Computed values

When YZrN2 (yttrium zirconium nitride) (R-3m, rhombohedral) is calculated with r2SCAN, the formation energy from the elements is -1.97 eV per atom. We ran r²SCAN+rVV10 on Sc3ZrO (P4/mmm) and found that its compression modulus is 86 GPa. When HgAg2GeTe3Se (Cm, monoclinic) is calculated with r²SCAN+rVV10, the ρ is 6.60 g/cm³, the energy above the lowest-energy combination of other phases is 27 meV per atom and the cohesive energy is 2.79 eV per atom. We ran rev-vdW-DF2 on SbSeI (Pnma, orthorhombic) and found that its highest zone-centre vibrational wavenumber excluding the longitudinal-optical (LO) shift is 203 cm-1. When SbSeI (Pnma) is measured, the highest zone-centre phonon is 206 cm⁻¹ (film, Raman scattering). We ran r²SCAN+rVV10 on Ag5Te3 (silver telluride) (I4/mcm, tetragonal) and found that its computed bandgap is 0.00 eV. When CdCu2GeTeS3 (C2, monoclinic) is calculated with HSE06, the computed bandgap is 1.38 eV. We ran r²SCAN+rVV10 on AgMgGaTe3 (silver magnesium gallium telluride) (Cc, monoclinic) and found that its pressure coefficient of the mean refractive index is -2.35 10⁻³ per GPa, its max. stress optical coefficient (SOC) is 52.8 per TPa, its maximum M2 (longitudinal acoustic mode) is 13.89 10⁻¹⁵ s³/kg and its highest value of the Brillouin figure n⁷p²/(ρv) is 163 10⁻⁹ m² s/kg. We ran r²SCAN+rVV10 on Hf5Te4 (I4/m) and found that its spin polarization of the current (negative for minority spin) is 0.00 %, its vF (rms) is 3.38 10⁵ m/s, its minimum directional plasma frequency is 2.66 eV, its ρ0λ is 24.3 10⁻¹⁶ Ω m², its ρ × λ (best axis) is 23.2 10⁻¹⁶ Ω m² and its resistivity scaling figure of merit ρ0 × λ (worst axis) is 24.8 10⁻¹⁶ Ω m². We ran r2SCAN on the (110) surface of Rb3Mn2Br7 (I4/mmm) and found that its surface energy γ is 0.20 J m-2. When Ba2LaCu2NbO8 (I4/mcm) is calculated with r²SCAN+U, the compression modulus is 135 GPa. We ran r2SCAN on Lu3Au3Sb4 (lutetium gold antimonide) (I-43d, cubic) and found that its BTE-calculated LTC along the a axis at room temperature using r2SCAN is 0.96 W/mK, its lattice thermal cond. κ_latt ∥ b (T = 300 K, r2SCAN, Boltzmann eq.) is 0.96 W/mK, its κL along c at room temperature (r2SCAN-BTE) is 0.96 W/mK, its MFP below which phonons contribute 50% of κ_lat at room temperature (r²SCAN, BTE) is 36.8 nm, its direction-averaged phonon thermal conductivity of the isotopically pure crystal at room temperature from the Boltzmann transport equation with r2SCAN is 1.01 W/mK and its four-phonon (4ph) share of scattering among the phonons responsible for heat transport at room temperature from the Peierls–Boltzmann equation in r2SCAN is 6.2 %. When intermetallic Ag6In(10-10) surface (R-3, rhombohedral) is calculated with r2SCAN, the E_vac − EF is 4.20 eV. When TaCu3Te2Se2 (Cmm2, orthorhombic) is calculated with r²SCAN+rVV10, the magnetization M is 0.00 μ_B/atom. We ran r2SCAN on ZnAg2GeTeS3(001) surface (Cm, monoclinic) (remark: may be polar) and found that its surface energy γ is 0.84 J m-2. When Ca2Ta15O32 (calcium tantalum oxide) (R-3, rhombohedral) is calculated with r2SCAN, the volume per atom is 12.6 Å3/atom. We ran r²SCAN+rVV10 on BaLaCuSe3 (Pnma) and found that its ρ is 5.79 g/cm³, its energy above the lowest-energy combination of other phases is -43 meV per atom and its cohesive energy is 4.99 eV per atom.